Compound, Symmetry, System, Functional, Result, experiment
Ta2Mo3B4, #71, -, DFT (PBE), average volume per atom 11.5 Å³/atom, -
Co3O4, #65, -, DFT (r2SCAN), net magnetic moment μ 0.00 μ_B/atom, -
Mg2NiIrO6, #146, -, r2SCAN+U, calculated bandgap 0.41 eV, -
Cs2CuMoF6, #225, -, r2SCAN+U, E_form -2.59 eV per atom, -
BCl3, #176, -, r2SCAN+D4, E_form -1.16 eV per atom, -
Na3LaBr6, C2, -, r2SCAN+rVV10, average volume per atom 31.5 Å³/atom, -
YFeO2, #166, -, r2SCAN+U, maximum local moment m_max 2.79 μB; magnetisation μ0M 0.00 T; energy by which FM order is favored over the best competing order -16 meV per magnetic atom, -
Na3Lu5Au2O10, #166, "gap: HSE06, wavelength: 589, thickness: 500", "r2SCAN with independent particles and HSE06's gap, at long wavelengths", zero-frequency IPA refractive index n(0) 2.09; zero-frequency birefringence at the independent-particle level 0.141, -
Ni2(BO3)(CO3), #13, -, DFT (r2SCAN), net magnetic moment μ 0.30 μ_B/atom, -
Lu2HgSe4, #227, -, r2SCAN+rVV10, modulus of rigidity 18.8 GPa; modulus of elasticity in tension 51.3 GPa, -
LiFeO2, #4, -, r2SCAN+U, E_form -1.91 eV per atom, "LiFeO2 (cubic, Fm-3m): formation enthalpy -769 kJ/mol (298 K)"
P8Cl, #12, -, r2SCAN+rVV10, theoretical density 2.53 g cm⁻³, -
SrCo2Ge2, #139, -, DFT (r2SCAN), theoretical density 6.50 g cm⁻³; E_hull (compound itself excluded from the hull) -19 meV/atom; energy of cohesion 4.16 eV per atom; density of states at the Fermi energy 0.29 per eV per atom, -
ZrC6, #229, -, DFT (PBE), theoretical density 5.30 g cm⁻³; E_hull (compound itself excluded from the hull) 1712 meV/atom; energy of cohesion 6.16 eV per atom; density of states at the Fermi energy 0.60 per eV per atom, -
YFe4Ge2, #58, -, DFT (r2SCAN), maximum local moment m_max 2.71 μB; magnetisation μ0M 1.08 T; absolute DOS spin polarization at EF 13 %; energy by which FM order is favored over the best competing order 17 meV per magnetic atom, "ordered moment 0.63 μB (polycrystal, for Fe, 1.5 K, neutron powder diffraction)"
KAgHgS2, #119, -, r2SCAN+rVV10, theoretical density 5.79 g cm⁻³; E_hull (compound itself excluded from the hull) 76 meV/atom; energy of cohesion 2.74 eV per atom, -